B1 GdN by DFT (PBE) → D(E) averaged from about 0.2 eV below to about 0.2 eV above EF 0.053 states/eV per atom, spin polarization near the Fermi level 82.24 %, highest spin moment of any atom 6.942 Bohr magnetons; vs observed: GdN (Fm-3m): ordered moment = 7 μB (film, 79.4 nm, for Gd, SQUID saturation magnetisation)
rhombohedral Cs4 F12 Mn1 Pd3 (#166) by PBE+U → lattice parameter a 6.343 Å, c-axis lattice parameter 31.98 Å
hexagonal Eu1 K1 Na3 Sn6 (#194) by PBE+U → calculated band gap on the k-point mesh, which may exceed the true gap (0 if below 0.1 eV) 0.00 eV
wurtzite InP (#186) by RPBE+D3 → shear modulus (VRH average) 30.16 GPa, modulus of elasticity (Hill average) 77.57 GPa, c11 103.5 GPa, c12 43.69 GPa, c13 31.44 GPa; vs observed: InP (F-43m): shear modulus = 34 GPa; InP (zincblende, F-43m): Young's modulus = 92 GPa (single crystal, 300 K, any direction within (111) plane, derived from measured elastic constants, ultrasound velocity)
tetragonal Ag1 Cl2 Na1 (#123) by HSE06@PBE → calculated VBM–CBM gap 2.79 eV
Ge5S3Se7 (Cm) by PBE+D3(BJ) → cell volume per atom 21.4 Å³ per atom
orthorhombic Mo2 O8 Ti1 V1 (#47) by DFT-LDA → calculated VBM–CBM gap 0.00 eV
tetragonal K1 La1 O6 Ru2 (#123) by DFT-LDA → net magnetization 0.00 μB per atom
wurtzite AlSb by revPBE+D3(BJ) → cell volume per atom 28.5 Å³ per atom; vs observed: AlSb (F-43m): volume = 28.86 Å³/atom (diffraction)
tetragonal Cd1 Cl10 Cs6 Zn1 (#121) by PET-OMat-S (machine-learned potential) → shear modulus (VRH average) 5.38 GPa, modulus of elasticity (Hill average) 13.78 GPa, c11 14.49 GPa, c12 6.91 GPa, c13 8.73 GPa, c33 17.38 GPa
orthorhombic Ag1 Bi1 Cl2 Se1 (#63) by rev-vdW-DF2 → calculated VBM–CBM gap 1.09 eV
TaNbN2 (Pm), +1% uniaxial strain along [100] by DFT (PBEsol) → calculated VBM–CBM gap 0.00 eV
trigonal Ga2 La1 N3 (#164) by r2SCAN meta-GGA → c11 233.4 GPa, c12 139.8 GPa, c13 99.51 GPa, c33 370.5 GPa, c44 57.36 GPa
tetragonal ordered Hf0.75Zr0.25Se2 (#111) by r2SCAN meta-GGA → cell volume per atom 23.7 Å³ per atom
FePI (Pmn21) by MACE-MPA-0 (machine-learned potential) (remark: doubtful: it relaxed to a cell whose proportions differ from the given one's by over 8%) → cell volume per atom 19.5 Å³ per atom
monoclinic Hf1 S4 V1 (#12), spins ferromagnetic by DFT-LDA → D(E) averaged from about 0.4 eV below to about 0.4 eV above EF 0.567 states/eV per atom, spin polarization near the Fermi level 35.87 %, highest spin moment of any atom 0.599 Bohr magnetons
rhombohedral Au1 Li7 O4 (#166) by PBE0@PBE → calculated smallest valence-to-conduction band gap at the same k-point 4.979 eV
4H-CdTe (P63mc) by PET-MAD-S 1.6 (machine-learned potential) → lowest optical phonon frequency at Γ (imaginary shown as negative) 18.72 cm^-1
monoclinic Al1 Cs3 O3 (#14), +4.5% shear strain between [100] and [010] by DFT (PBEsol) → strain energy 1.517 meV atom⁻¹, shear stress σs 0.464 GPa
tetragonal ordered In0.5Al0.5P (#115) by WC (remark: doubtful: it includes the strain energy of another functional's geometry) → formation energy -0.40 eV atom⁻¹
monoclinic ordered Sn0.5Si0.5O2 (#7), +2% biaxial strain in the (001) plane, other dimensions held by rigid-ion Morse (force field) (remark: doubtful: it relaxed to a cell whose proportions differ from the given one's by over 8%) → strain energy 11.26 meV atom⁻¹, average in-plane normal stress (+ tensile, − compressive) 5.236 GPa
rocksalt TiC (#225) by r2SCAN meta-GGA (remark: without LO-TO splitting) → highest optical phonon frequency at Γ 509 cm^-1
monoclinic ordered MoS1.25Se0.75 (#6), Pm order with 35% unlike pairs by r2SCAN+rVV10 (remark: doubtful: it includes the strain energy of another functional's geometry) → formation energy -0.93 eV atom⁻¹
trigonal Be1 Cd4 Se2 Te4 Zn1 (#156) by DFT (PBE) → reciprocal of the direction-averaged inverse hole effective mass 0.243 mₑ
trigonal Ge1 Mn1 N2 (#156), +2% biaxial strain in the (0001) plane by DFT (PBE) (remark: not the ground state; doubtful) → D(E) averaged from about 0.2 eV below to about 0.2 eV above EF 0.598 states/eV per atom, spin polarization near the Fermi level 8.46 %, strain energy 0.990 meV atom⁻¹
orthorhombic As2 Ga2 Mg1 (#65), on the lattice of CdGa2As2 by DFT (PBE) → calculated VBM–CBM gap 0.00 eV
tetragonal O3 Pb1 Zr1 (#87), on the lattice of PbTiO3 by PBEsol+U → calculated smallest valence-to-conduction band gap at the same k-point 1.854 eV
tetragonal Ca2 O6 Ti1 Zr1 (#123) by DFT (PBEsol) → lowest optical phonon frequency at Γ (imaginary shown as negative) -242.8 cm^-1
tetragonal BiOBr (P4/nmm) by PBE+D3(BJ) → calculated density 8.056 g/cm³, mean nearest-neighbour (NN) spacing 2.620 Å, lattice parameter a 3.936 Å, c-axis lattice parameter 8.111 Å, mean bond length between the Br site and its 18 nearest neighbours 3.625 Å; vs observed: density = 8.082 g/cm³ (tetragonal, E0_1 type), a = 3.92, c = 8.09 Å (PbFCl type)
orthorhombic Hf1 O4 Si1 (#65) by DFT (PBE) → calculated smallest valence-to-conduction band gap at the same k-point 1.966 eV
TiSiO4 (Cmmm) by rigid-ion Morse (force field) → lowest optical phonon frequency at Γ (imaginary shown as negative) 38.39 cm^-1
Te (Pm-3m), started as R-3m by r2SCAN+D4 → cell volume per atom 31.9 Å³ per atom; vs observed: Te (P3121): volume = 34.00 Å³/atom (diffraction)